Calculated properties

cubic CdHfPd2 intermetallic (space group Fm-3m, No. 225) was studied in HSE, where its C44 equals 66.60 GPa, its isotropic Poisson ratio (VRH) equals 0.371, its longitudinal sound speed in the polycrystalline material equals 4.111 km s⁻¹, its S-wave velocity of the polycrystalline material equals 1.860 km s⁻¹ and its Debye temperature from elastic wave velocities equals 240.8 K.
BaCaZr2O6 (space group Amm2) (on the lattice of BaCaTi2O6) was studied in r²SCAN (remark: doubtful), where its hole effective mass m_h* harmonically averaged over directions equals 1.286 m0.
Within PET-OMat-S (machine-learned potential), Lu2IrCrO8 (space group Cmmm) (remark: without LO-TO splitting) is found to have a maximum zone-center phonon frequency (no LO-TO splitting) of 732 1/cm.
Within HSE, CsNa2As (space group Fm-3m) is found to have a ΔE_f of -0.32 eV per atom.
tetragonal uranium palladium silicide UPd2Si2 (space group I4/mmm, No. 139) (+3.6% biaxial strain in the (001) plane, other dimensions held) was studied in LDA (VWN), where its magnetization M equals 0.00 μ_B/atom.
monoclinic RuBi2 intermetallic (space group C2/m, No. 12) was studied in r²SCAN, where its bulk modulus equals 40 GPa.
rhombohedral Ba2PBr (space group R-3m, No. 166) was studied in PBEsol+D3(BJ), where its lowest zone-center optical phonon frequency (negative if imaginary) equals 83.36 1/cm.
orthorhombic ordered HgSe0.6Te0.4 (space group Imm2, No. 44) (at 1 GPa) was studied in Stillinger-Weber (force field), where its cell volume per atom equals 29.7 Å^3/atom.
orthorhombic Sc2Zn5Pb intermetallic (space group Amm2, No. 38) was studied in HLE17 (remark: doubtful: the average over energy may be far from the value at the Fermi level itself, and can even change the other way), where its electronic density of states near the Fermi level (within about 0.2 eV) equals 0.514 states/eV per atom.
Within PET-OMat-S (machine-learned potential), Fe6IrPtAl8 (space group I4/mmm) is found to have a cell volume per atom of 12.4 Å^3/atom.
Within HSE03, C11b NbSi2 (space group I4/mmm) is found to have an electronic density of states near the Fermi level (within about 0.2 eV) of 0.257 states/eV per atom and a ⟨v_F⟩ of 8.141 10⁵ m/s.
Within r²SCAN, trigonal Mg7CdS6Se2 (space group P3m1, No. 156) is found to have an electron effective mass of 0.33 m0.
Within GGA-PBEsol, orthorhombic uranium rhodium silicide URh2Si2 (space group Fmmm, No. 69) (+1.5% biaxial strain in the (110) plane) is found to have an electronic density of states near the Fermi level (within about 0.4 eV) of 1.543 states/eV per atom, a maximum site-projected spin moment of 1.735 Bohr magnetons, a strain energy of 9.610 meV per atom and an average in-plane normal stress (+ tensile, − compressive) of 6.113 GPa. Experimentally, URh2Si2 (I4/mmm) has an ordered moment of 1.96 μB (for U, at 4.2 K, by neutron diffraction, on a polycrystal).
Within HSE, rhombohedral silver copper chloride Ag4CuCl5 (space group R3m, No. 160) (+0.8% biaxial strain in the (0001) plane) is found to have a theoretical smallest direct gap of 2.079 eV, a strain energy of 0.239 meV per atom and an average in-plane normal stress (+ tensile, − compressive) of 0.232 GPa.
Within GGA-PBEsol, tetragonal lithium rhenium oxide LiReO4 (space group I41cd, No. 110) is found to have a ΔE_f of -1.89 eV per atom. In the lab, LiReO4 (phase not stated) shows a formation enthalpy of -1.831 eV/atom (298 K).
Within HSE, Ba2Pd6SiAs (space group R-3m) is found to have a cell volume per atom of 21.4 Å^3/atom.
Within HSE, rutile NiF2 (space group P42/mnm, No. 136) is found to have a theoretical smallest direct gap of 5.987 eV and a maximum site-projected spin moment of 1.780 Bohr magnetons. Experiment gives it a band gap of 9.0 eV and an ordered moment of 2 μB (tetragonal, for Ni, 23 K).
Within rVV10, triclinic C20H17N3O3 (space group P1, No. 1) (at 0.5 GPa) is found to have a lattice parameter a of 5.370 Å, a lattice parameter b of 8.840 Å, a c lattice constant of 9.232 Å, a crystal density of 1.456 g/cm^3, a mean nearest-neighbour distance of 1.146 Å and a minimum first-shell coordination distance d_min of H of 1.063 Å. Experiment gives C20H17N3O3 (P1) a = 5.707, b = 8.886, c = 9.503 Å (single crystal, 293 K, single-crystal X-ray diffraction, on the paper's own axes).
MgSbTe2Cl (space group C2/m) was studied in GGA-PBEsol, where its theoretical bandgap energy equals 1.20 eV.
Within PBEsol+D3, monoclinic Mg4Se2I3Br (space group Cm, No. 8) is found to have a hole effective mass m_h* harmonically averaged over directions of 0.525 m0.
Within PET-MAD-S 1.6+D3(BJ) (machine-learned potential), monoclinic C24H16S2 (space group P21/c, No. 14) (at 0.5 GPa) is found to have a cell volume per atom of 9.3 Å^3/atom. In the lab, C24H16S2 (P21/c) at ambient pressure shows a volume of 10.14 Å³/atom (293 K, diffraction).
cubic vanadium iridium nitride V3IrN (space group Pm-3m, No. 221) was studied in PBEsol+DMFT, where its max. long-lived d moment (PM state) equals 0.242 Bohr magnetons, its max. d-shell μ_inst equals 1.835 Bohr magnetons and its mass enhancement m*/m equals 1.318.
Within MACE-MPA-0 (machine-learned potential), CuCrS2 (space group P63/mmc) is found to have a bulk modulus of 76 GPa.
Within SevenNet-l3i5 (machine-learned potential), La2Ga2In2O (space group I4/mmm) is found to have a bulk modulus of 45 GPa.